Calculated properties

trigonal ZrS₂ [P3̄m1, No. 164] | LDA | VRH shear modulus G 31.65 GPa | Hill-averaged Young's modulus 77.03 GPa | second-order elastic constant C11 151.9 GPa | second-order elastic constant C12 29.75 GPa | second-order elastic constant C13 11.13 GPa
HfWRu2 [Pmmm] | SevenNet-l3i5 (machine-learned potential) | VRH shear modulus G 21.15 GPa | Hill-averaged Young's modulus 61.37 GPa | Poisson's ratio (Voigt–Reuss–Hill average) 0.451 | aggregate compressional wave velocity V_P 4.050 km s⁻¹ | polycrystalline transverse sound velocity 1.215 km s⁻¹ | θ_D from elastic constants 162.4 K
cubic perovskite TaSrO₃ [Pm3̄m, No. 221] | GGA-PBEsol | VRH shear modulus G 85.79 GPa | Hill-averaged Young's modulus 225.1 GPa | second-order elastic constant C11 416.2 GPa | second-order elastic constant C12 91.50 GPa | second-order elastic constant C44 54.33 GPa | Poisson's ratio (Voigt–Reuss–Hill average) 0.312
Ga5AlP2As4 [R3] | PET-OMAD-S+D3(BJ) (machine-learned potential) | VRH shear modulus G 39.14 GPa | Hill-averaged Young's modulus 100.1 GPa | second-order elastic constant C11 133.1 GPa | second-order elastic constant C12 57.42 GPa | second-order elastic constant C13 35.27 GPa | second-order elastic constant C33 157.3 GPa
trigonal Al₂AsP [P3m1, No. 156] | PET-MAD-S 1.6 (machine-learned potential) | VRH shear modulus G 43.95 GPa | Hill-averaged Young's modulus 110.2 GPa | second-order elastic constant C11 139.5 GPa | second-order elastic constant C12 50.35 GPa | second-order elastic constant C13 32.30 GPa | second-order elastic constant C33 160.8 GPa
rock-salt HfC [Fm3̄m, No. 225] | PET-OMAD-S (machine-learned potential) | VRH shear modulus G 160.0 GPa | Hill-averaged Young's modulus 388.8 GPa | second-order elastic constant C11 513.5 GPa | second-order elastic constant C12 84.02 GPa | second-order elastic constant C44 131.2 GPa | Poisson's ratio (Voigt–Reuss–Hill average) 0.215 [lab value: shear modulus = 179 GPa (ceramic, 298 K, self-bonded sintered compact), Young's modulus = 400 GPa (293 K), C11 = 500 GPa (B1 NaCl, 298 K), C12 = 114 GPa (B1 NaCl, 298 K), C44 = 180 GPa, Poisson's ratio = 0.17 (rock salt)]
tetragonal Al₄Cu₃Ni [P4/mmm, No. 123] | PET-OMat-S (machine-learned potential) | VRH shear modulus G 31.76 GPa | Hill-averaged Young's modulus 87.94 GPa | second-order elastic constant C11 146.9 GPa | second-order elastic constant C12 122.6 GPa | second-order elastic constant C13 122.8 GPa | second-order elastic constant C33 125.7 GPa
orthorhombic Mo₃Nb [Cmmm, No. 65] | SevenNet-l3i5 (machine-learned potential) | VRH shear modulus G 38.37 GPa | Hill-averaged Young's modulus 109.3 GPa | Poisson's ratio (Voigt–Reuss–Hill average) 0.425 | aggregate compressional wave velocity V_P 5.520 km s⁻¹ | polycrystalline transverse sound velocity 1.995 km s⁻¹ | θ_D from elastic constants 265.6 K